Computed values

compound & space group & case & method & remark & volume [Å³/atom] & expt. \\
\hline
Fe$_{4}$Pd$_{4}$Pt$_{5}$ & I4/m, No. 87 & - & GGA-PBEsol & - & 14 & - \\
C$_{32}$H$_{34}$N$_{2}$O$_{2}$S$_{2}$ & P$\bar{1}$, No. 2 & - & rVV10 & doubtful: the cell isn't fully relaxed & 9 & volume 9.44 Å³/atom (173 K, diffraction) \\
ordered In$_{0.5}$Ga$_{0.5}$P & P3m1, No. 156 & - & GGA-PBEsol & - & 23 & - \\
YGa$_{12}$ & Fm$\bar{3}$m, No. 225 & - & GGA-PBEsol & - & 23 & - \\
Ca5TaSb3O15 & P3m1 & - & MACE-MPA-0 (machine-learned potential) & - & 13 & - \\
Sr2GaSe4 & P21/c & - & PET-OMat-S (machine-learned potential) & - & 29 & - \\
PuAl3 & Pm-3m & +4.5% biaxial strain in the (001) plane & mBEEF & - & 20 & - \\
Mo2SSe3 & P3m1 & -1.5% biaxial strain in the (0001) plane & GFN1-xTB (tight binding) & doubtful: it relaxed to a cell whose proportions differ from the given one's by over 8% & 19 & - \\
La$_{2}$InTe & R$\bar{3}$m, No. 166 & - & SevenNet-l3i5 (machine-learned potential) & doubtful: it relaxed to a cell whose proportions differ from the given one's by over 8% & 36 & - \\
InB$_{3}$P$_{4}$ & P$\bar{4}$m2, No. 115 & - & r²SCAN & - & 14 & - \\
CsNaBi$_{2}$Ti$_{4}$O$_{12}$ & Amm2, No. 38 & -1.5% biaxial strain in the (001) plane & r²SCAN & - & 14 & - \\
MgZnSeTe & R3m, No. 160 & - & vdW-DF3-opt1 & - & 27 & - \\
TiCu$_{3}$Al$_{8}$ & C222, No. 21 & at 6 GPa & GGA-PBEsol & - & 15 & - \\
Ba$_{3}$GeO & Pm$\bar{3}$m, No. 221 & - & MACE-MPA-0 (machine-learned potential) & - & 31 & - \\
InGa$_{3}$P$_{2}$Sb$_{2}$ & Cc, No. 9 & - & GGA-PBEsol & - & 26 & - \\
ordered Mg$_{1.5}$Zn$_{0.5}$Au & Cmmm, No. 65 & - & PET-OMAD-S (machine-learned potential) & - & 17 & - \\
C38-type MnAlGe & - & - & GGA-PBEsol & - & 14 & volume 15.15 Å³/atom (diffraction) \\
PdIr$_{2}$Si$_{2}$ & P$\bar{3}$m1, No. 164 & - & GGA-PBEsol & - & 14 & - \\
In$_{3}$Al$_{2}$N$_{2}$Sb$_{3}$ & R3m, No. 160 & - & r²SCAN & - & 24 & - \\
K2LaRuO6 & Fm-3m & - & BEEF-vdW & - & 16 & - \\
AgCu$_{4}$NiIn$_{2}$ & Pm, No. 6 & - & LDA & - & 14 & - \\
GaSCl & Amm2, No. 38 & -0.75% biaxial strain in the (001) plane & HSE06+D3 & - & 28 & - \\
Co6Mg3Al2Si & Immm & at 1.5 GPa & HSEsol & - & 11 & - \\
ZrNiGe & Pnma & -1% uniaxial strain along [010] & r²SCAN & - & 15 & - \\
FeCu$_{2}$Ga & P4/mmm, No. 123 & - & GGA-PBEsol & - & 12 & - \\
C$_{20}$H$_{8}$S$_{2}$ & P2$_{1}$/c, No. 14 & - & r2SCAN+D3(BJ)-ATM & - & 11 & volume 10.75 Å³/atom (173 K, diffraction) \\
PdCuZn$_{4}$ & C2/m, No. 12 & - & HSE & - & 14 & - \\
Mn3Pt & Pm-3m & - & r²SCAN & not the ground state; doubtful & 15 & - \\
Ba$_{4}$P$_{2}$S & Fd$\bar{3}$m, No. 227 & - & HSE & - & 42 & - \\
Y$_{6}$As$_{2}$SbBi$_{3}$ & C2/m, No. 12 & at 2 GPa & r²SCAN & - & 28 & - \\
Mo$_{3}$Au & Pm$\bar{3}$n, No. 223 & - & PET-OMat-S (machine-learned potential) & - & 16 & - \\
LaAs$_{2}$O$_{4}$I & P4/mmm, No. 123 & - & GGA-PBEsol & - & 16 & - \\